When the Cs-Cd-Pb compound Cs₂CdPb (Cm, monoclinic) is calculated with HSE06 hybrid DFT, the cell parameter a is 17.99 Å, the length of lattice vector b is 14.33 Å and the unit-cell parameter c is 12.20 Å.
We ran DFT-LDA on SrBi2O4 (C2/m) and found that its calculated widest band gap in the vicinity of the Fermi level is 2.284 eV and its calculated HOMO-LUMO gap is 2.284 eV.
We ran rev-vdW-DF2 on the molybdenum tungsten oxide MoW₃O₁₂ (Cm, monoclinic) and found that its ΔE_f is -2.2 eV/atom.
When a (112̄0)-oriented surface of CsClF₆ (R3̄m, rhombohedral) (8.6 Å film) is calculated with PBEsol+D3, the electron affinity χ is 4.7 eV.
When substitutional Hg on the Zn site (site 2 of 2) in Sr-Pd-Zn compound Sr₄Pd₅Zn₃ (P6̄m2, hexagonal) (1 in 9) is calculated with OFR2, the electronic DOS in a window of about ±0.4 eV centered on the Fermi energy is 0.385 states/eV per atom.
When PtAgHg3Cu3 (Pmmm) is calculated with r2SCAN meta-GGA, the atomic volume is 16 Å³ per atom.
When FeCrNa₆Si₂C₂O₁₄ (Pm, monoclinic) is calculated with PBEsol+DMFT (remark: not the ground state), the largest paramagnetic-state d-shell local moment at long times is 4.753 Bohr magnetons and the largest instantaneous d-shell magnetic moment is 4.776 Bohr magnetons.
We ran HSE06 hybrid DFT on a (111)-oriented surface of potassium vanadium bromide K₂VBr₆ (Fm3̄m, cubic) (17.6 Å film) and found that its max. atomic spin moment m_s is 1.083 Bohr magnetons.
We ran DFT (PBEsol) on the neutral Fe vacancy in Ti-Fe-Zn compound TiFe₄Zn (F4̄3m, cubic) (24-atom cell) (remark: doubtful) and found that its electronic DOS in a window of about ±0.4 eV centered on the Fermi energy is 0.941 states/eV per atom, its spin polarization P close to the Fermi level is -6.08 %, its total spin moment per cell is 19.77 Bohr magnetons and its max. atomic spin moment m_s is 1.660 Bohr magnetons.
We ran SOGGA on the titanium vanadium arsenide TiVAs (P4/nmm, tetragonal) and found that its electronic DOS in a window of about ±0.2 eV centered on the Fermi energy is 0.825 states/eV per atom.
We ran HISS on substitutional Cd on the Nb site in A15 Nb₃Si (1 in 24) and found that its electronic DOS in a window of about ±0.4 eV centered on the Fermi energy is 0.600 states/eV per atom.
We ran HSE06+D3 on a nanosheet of AlSCl (P3m1, trigonal) (1 layer) and found that its mean distance to the closest neighbouring atom is 2.144 Å, its vertical distance between the top and bottom atoms is 3.040 Å and its cell parameter a is 3.623 Å.
When Na₂KH₃Cl₆ (C2/m, monoclinic) is calculated with DFT (PBEsol), the KHCl₂–NaHCl₂ mixing energy (R3̄m endmembers as reference) is 3.112 meV per atom.
We ran PET-OMat-S (machine-learned potential) on the rhodium gallium antimonide RhGaSb (F4̄3m, cubic) and found that its polycrystalline longitudinal sound velocity is 4.127 km/s, its polycrystalline transverse sound velocity is 1.836 km/s and its elastic Debye temperature θ_D is 228.3 K.
We ran HSE06 hybrid DFT on a (001)-oriented surface of Ag-Sn-Bi compound AgSn₂Bi (Cmcm, orthorhombic) (8.5 Å film) and found that its electronic DOS in a window of about ±0.2 eV centered on the Fermi energy is 0.472 states/eV per atom.
We ran HSE06 hybrid DFT on the (100) surface of SrScPd2Al (I-4m2) (6.4 Å film) and found that its calculated band-gap energy is 0.0 eV.
When the (10-11) surface of Ti2Pt3Zn2 (R-3m) (11.2 Å film) is calculated with DFT (PBEsol), the E_surf is 2.0 J m⁻².
When a neutral In-on-Ti antisite in Ti3In (Pm-3m) (32-atom cell, In-rich) is calculated with HSE06 hybrid DFT (remark: doubtful: it includes the strain energy of another functional's geometry), the formation enthalpy is -0.2 eV.
When a (001)-oriented surface of zirconium sulfide Zr₅S₂ (C2/c, monoclinic) (9.6 Å film) is calculated with r2SCAN meta-GGA, the mean distance to the closest neighbouring atom is 2.603 Å, the film thickness measured between the outermost atomic centers is 8.465 Å and the shortest interatomic distance d_min is 2.527 Å.
When the neutral Cu vacancy in Pd-Cu compound PdCu₂ (I4/mmm, tetragonal) (27-atom cell) is calculated with HSEsol, the electronic DOS in a window of about ±0.4 eV centered on the Fermi energy is 0.195 states/eV per atom.
When the neutral Sn vacancy (10-fold site) in Mg-Y-Sn compound MgYSn₂ (I4̄2m, tetragonal) (32-atom cell, from the pure elements) is calculated with DFT (PBEsol), the formation enthalpy is 2.3 eV.
We ran DFT (PBEsol) on the Ba-La-Rh compound Ba₂LaRh (P4/nmm, tetragonal) and found that its shear modulus (VRH average) is 11.67 GPa, its modulus of elasticity (Hill average) is 29.27 GPa, its elastic tensor component C11 is 48.16 GPa, its elastic tensor component C12 is 16.74 GPa, its elastic tensor component C13 is 7.95 GPa and its elastic tensor component C33 is 27.11 GPa.
When a (110)-oriented surface of V-Ni-Zn compound VNi₂Zn (P4/mmm, tetragonal) (3.6 Å film) is calculated with r2SCAN meta-GGA, the electronic DOS in a window of about ±0.2 eV centered on the Fermi energy is 1.025 states/eV per atom.
When the Ti-Cu-Al compound TiCu₂Al (P4mm, tetragonal) is calculated with r2SCAN meta-GGA, the cell parameter a is 3.056 Å and the unit-cell parameter c is 17.51 Å.
In experiments on Y5Si3 (P63/mcm), a = 8.403, c = 6.303 Å. When Y5Si3 (P63/mcm) is calculated with r2SCAN meta-GGA, the cell parameter a is 8.455 Å and the unit-cell parameter c is 6.400 Å.
We ran AM05 on the neutral Cd vacancy (site 2 of 2) in cadmium mercury selenide Cd₂HgSe₃ (R3, rhombohedral) (24-atom cell) (remark: doubtful: the moment doesn't fit the electron count, so bands are partly filled on this k-mesh) and found that its calculated widest band gap in the vicinity of the Fermi level is 0.209 eV and its calculated HOMO-LUMO gap is 0.000 eV.
We ran sX-LDA on a (110)-oriented surface of half-Heusler lithium magnesium nitride (5.3 Å film) and found that its electron affinity χ is 3.2 eV.
When a (010)-oriented surface of NaBH₃ (P1̄, triclinic) (12.7 Å film) is calculated with DFT-LDA (remark: doubtful: it includes the strain energy of another functional's geometry), the E_surf is 0.4 J m⁻².
We ran DFT (PBEsol) on the Ba-La-Pt compound BaLa₂Pt (R3̄m, rhombohedral) and found that its bulk modulus is 20 GPa.
When a (100)-oriented surface of barium strontium oxide BaSr₂O₃ (Immm, orthorhombic) (3.7 Å film) is calculated with HSE06 hybrid DFT, the E_surf is 0.7 J m⁻².
We ran r2SCAN meta-GGA on PbGe₂Si₅ (Fmm2, orthorhombic) and found that its atomic volume is 23 Å³ per atom.
In experiments on bulk InSe (P63/mmc), the band gap is 1.34 eV (single crystal, 17 K, optical absorption edge). We ran HSE06@PBE on a sheet of beta-InSe (P63/mmc) (1 layer) and found that its calculated band-gap energy is 2.3 eV.